Within mBJ, ordered Cs<sub>0.25</sub>Na<sub>0.75</sub>F in Pm-3m, cubic is found to have a theoretical E<sub>gap</sub> of 8.8 eV. Experiment gives BeTe (F-43m) at ambient pressure a band gap of 2.8 eV (indirect). BeTe in F-43m (at 1 GPa) was studied in HSEsol, where its theoretical E<sub>gap</sub> equals 2.5 eV. HgAl<sub>2</sub>Se<sub>4</sub> in I-4, tetragonal (on the lattice of HgAl2S4) was studied in DFT (LDA), where its theoretical E<sub>gap</sub> equals 1.7 eV. Within HSE06@PBE, GeC in R-3m, rhombohedral (+2.4% biaxial strain in the (0001) plane, other dimensions held) is found to have a theoretical E<sub>gap</sub> of 1.4 eV. Within PBEsol+SOC, Au<sub>3</sub>Pb in Pm-3m, cubic (on the lattice of Pd3Pb) is found to have a theoretical E<sub>gap</sub> of 0.0 eV. Experiment gives unstrained NaF (NaCl structure, Fm-3m) a band gap of 11.6 eV. Within PBE0@PBE, villiaumite (NaF) (-1% uniaxial strain along [110]) is found to have a theoretical E<sub>gap</sub> of 9.3 eV. Within HSE06@PBE, HfSnSe4 in I-4 (on the lattice of HfSnS4) is found to have a theoretical E<sub>gap</sub> of 1.6 eV. ordered Ge<sub>0.5</sub>Si<sub>0.5</sub>C in R3m, rhombohedral (+3% biaxial strain in the (0001) plane, other dimensions held) was studied in PBE0@PBE, where its theoretical E<sub>gap</sub> equals 2.0 eV. Within DFT-PBEsol, AlB2-type ZrB<sub>2</sub> (+1.6% uniaxial strain along [11-20]) is found to have a theoretical E<sub>gap</sub> of 0.0 eV. When BP (F-43m) is measured, the band gap is 2.0 eV (300 K). wurtzite BP was studied in HSE06@PBE, where its theoretical E<sub>gap</sub> equals 1.7 eV. As measured, unstrained BN (cubic, F-43m) has a band gap of 6.5 eV (300 K). c-BN (-1% biaxial strain in the (111) plane) was studied in DFT-PBEsol, where its theoretical E<sub>gap</sub> equals 4.3 eV. Pt2Ge3 in P-3m1 was studied in DFT-PBEsol, where its theoretical E<sub>gap</sub> equals 0.0 eV. As measured, unstrained Mg2Si (Fm-3m) has a band gap of 0.77 eV (extrapolated to 0 K). Mg2Si in Fm-3m (-1.2% uniaxial strain along [111]) was studied in DFT-PBEsol (remark: doubtful: the gap is so narrow that the bands may be crossed or inverted), where its theoretical E<sub>gap</sub> equals 0.0 eV. Within GW (G0W0@PBE), ZrPtGe in F-43m, cubic is found to have a theoretical E<sub>gap</sub> of 1.5 eV. Experiment gives AlPO4 (phase not stated) an optical gap of 8.1 eV. Within PBE0, AlPO<sub>4</sub> in I-4, tetragonal is found to have a theoretical E<sub>gap</sub> of 8.3 eV. When unstrained MgO (Fm-3m) is measured, the band gap is 7.8 eV (direct). MgO (+1.2% biaxial strain in the (001) plane) was studied in DFT-PBEsol, where its theoretical E<sub>gap</sub> equals 4.5 eV.